First-principles data

- 3R-NbS2 (space group R3m): DFT-PBE density of electronic states g(E) within roughly 0.2 eV on either side of the Fermi level 0.861 states/eV per atom, mean Fermi velocity ⟨v_F⟩ 2.492 10⁵ m/s
- trigonal Sc2InGaO6 (space group P-3m1), (0001) in-plane biaxial strain of +1.6%, no out-of-plane cell relaxation: rev-vdW-DF2 effective mass of electrons 0.29 m_e
- GeSnTe4, 2D slab: DFT-PBEsol (remark: doubtful) density of electronic states g(E) within roughly 0.2 eV on either side of the Fermi level 0.557 states/eV per atom
- orthorhombic SnSiO4 (space group Cmmm), sheared by +6.75% between the [100] and [010] axes: rigid-ion Morse (force field) lowest q = 0 optical phonon frequency ν_opt (minus sign if imaginary) -215.9 1/cm
- In2SiF6 (space group Fm-3m): rev-vdW-DF2 effective mass of electrons 0.53 m_e
- orthorhombic CsCu2Br3 (space group Cmcm): DFT-PBE density ρ 4.414 g/cm³, ⟨d_NN⟩ 2.698 Å, lattice constant a 9.864 Å, unit-cell edge length b 13.26 Å, unit-cell parameter c 5.748 Å, mean first-shell distance at the Br site 2.514 Å [measured: a = 9.871, b = 12.348, c = 5.813 Å (diffraction, on the paper's own axes)]
- Al2AsSb (space group Pmn21), -4.5% uniaxial strain along [010], other dimensions held: DFT-PBE effective mass of electrons 0.33 m_e
- monoclinic TaRuS4 (space group P21/c): DFT-r2SCAN volume 16.9 Å^3/atom
- tetragonal GeTi2SnO6 (space group P4/mmm): DFT-PBEsol bulk modulus 194 GPa
- AlPNAs (space group P-6m2): PBE+D3(BJ) volume 16.2 Å^3/atom
- TaWMo2 (space group P2/m), +2% biaxial strain in the (001) plane: PBEsol+SOC theoretical band gap 0.00 eV
- Zr2HfTiO8 (space group P1), +1% biaxial strain in the (100) plane: DFT (LDA) effective mass of electrons 2.23 m_e
- antifluorite potassium telluride: DFT-PBE ε_s 6.3
- alpha-SnO (space group P4/nmm), -2.25% biaxial strain in the (001) plane: PBE+D3(BJ) (remark: without LO-TO splitting) highest optical phonon frequency at Γ 489 1/cm
- hexagonal TiTa (space group P-6m2): DFT-PBE density of electronic states g(E) within roughly 0.2 eV on either side of the Fermi level 1.536 states/eV per atom, mean Fermi velocity ⟨v_F⟩ 3.049 10⁵ m/s
- PbSi9 (space group I-4): PET-OMat-S (machine-learned potential) ΔE_f 0.12 eV/atom
- monoclinic GaAlP2 (space group Cm), (001) biaxial strain, ε = +0.8%: DFT-PBEsol volume 20.5 Å^3/atom
- orthorhombic BaSrZr2O6 (space group Amm2), (100) in-plane biaxial strain of +2.4%, no out-of-plane cell relaxation: DFT-PBE ⟨d_NN⟩ 2.224 Å, shortest O nearest-neighbour distance 2.082 Å, distance from O to its farthest first-shell neighbor 2.232 Å
- TaNb3N4 (space group P-6m2), -1.6% uniaxial strain along [11-20]: DFT-PBE volume 10.6 Å^3/atom
- B1 lead sulfide, (001) biaxial strain, ε = -0.5%: DFT-PBE volume 26.9 Å^3/atom [measured: unstrained PbS (Fm-3m): volume 25.91 Å³/atom (150 K, diffraction)]
- trigonal PbSi5C6 (space group P3m1), (0001) in-plane biaxial strain of -3.6%, no out-of-plane cell relaxation: GFN1-xTB (tight binding) theoretical band gap 1.29 eV
- orthorhombic Al3PAs2 (space group Imm2): DFT (LDA) volume 21.7 Å^3/atom
- hexagonal ThZn2 (space group P6/mmm): DFT-r2SCAN lowest q = 0 optical phonon frequency ν_opt (minus sign if imaginary) 111.4 1/cm
- rhombohedral ZnGeN2 (zinc germanium nitride) (space group R3m), [0001] axis strained uniaxially by -2%: MACE-MPA-0+D3(BJ) (machine-learned potential) volume 11.7 Å^3/atom [measured: unstrained ZnGeN2 (Pna21): volume 11.40 Å³/atom (diffraction)]